Crystal  Space group  Case  measured  Method  Remark  Result
SnHf₃  Pm3̄n, no. 223  -  -  DFT (PBEsol)  -  volume per atom 20.9 Å³ per atom
Ca₂N  R3̄m, no. 166  -  -  HSE06+D3(BJ)  -  lowest zone-center optical phonon frequency (negative if imaginary) 180.6 cm⁻¹
ScCs₃F₆  Fm3̄m, no. 225  -  -  SCAN+rVV10  -  volume per atom 21.7 Å³ per atom
IrErSi₃  I4mm, no. 107  uniaxial strain ε = +0.8% along [001]  -  SevenNet-l3i5 (machine-learned potential)  -  volume per atom 17.2 Å³ per atom
CuS  C2/m, no. 12  -  -  DFT (PBEsol)  -  near-Fermi-level density of states (DOS, window half-width ≈ 0.2 eV) 0.403 states/eV per atom; average electron speed at the Fermi level 4.879 10⁵ m/s
AgZnAsO4  I-4  -  -  DFT (PBEsol)  -  me* 0.33 m_0
S  C2/c, no. 15  at 1.5 gigapascals  S (C2/c) at ambient pressure: volume 24.55 Å³/atom (163 K, diffraction)  r2SCAN+D3(BJ)  -  volume per atom 22.4 Å³ per atom
ordered Nb₀.₇₅Ta₀.₂₅Co  P4/mmm, no. 123  -  -  MACE-MPA-0 (machine-learned potential)  doubtful: it relaxed to a cell whose proportions differ from the given one's by over 8%  volume per atom 14.4 Å³ per atom
NiCaSi₂  P6₃/mmc, no. 194  uniaxial strain ε = -1% along [0001]  -  DFT (r2SCAN)  -  near-Fermi-level density of states (DOS, window half-width ≈ 0.2 eV) 0.294 states/eV per atom; strain-induced change in total energy 0.615 meV per atom; uniaxial tensile stress (negative in compression) -1.081 GPa
NaSbO₃  Cmcm, no. 63  -  -  DFT (PBEsol)  without LO-TO splitting  highest Γ-point phonon frequency 804 cm⁻¹
ZnHgPb₂Se₄  Pm, no. 6  -  -  PET-OMat-S (machine-learned potential)  without LO-TO splitting  highest Γ-point phonon frequency 187 cm⁻¹
Al₄NiMn₃  Pmmm, no. 47  -  -  DFT (PBEsol)  -  volume per atom 12.1 Å³ per atom